First-principles data

When half-Heusler PdTiGe is calculated with HSE06, the mean atomic volume is 17.1 Å3/atom. Measurements on PdTiGe (P-62m) find a volume of 15.52 Å³/atom (293 K, diffraction).
When B1 cadmium(II) oxide is calculated with HSE06, the computed VBM–CBM gap is 0.90 eV. Experiment gives CdO (Fm-3m) an optical gap of 2.1 eV (mostly optical data, may exceed electronic gap).
We ran r2SCAN on IrAsTe (Pca2₁, #29) and found that its lowest Γ-point phonon frequency excluding acoustic modes (imaginary reported as negative) is 106.2 1/cm, its lattice thermal conductivity (κxx + κyy + κzz)/3 at 300 K is 19.18 W/(m K) and its isotropic average of the lattice thermal conductivity tensor at 300 K in the absence of isotopic disorder is 19.83 W/(m K).
We ran rVV10 on O1-nickel(IV) oxide (P3̄m1, #164) (remark: doubtful: it relaxed to a cell whose proportions differ from the given one's by over 8%) and found that its mean atomic volume is 10.0 Å3/atom.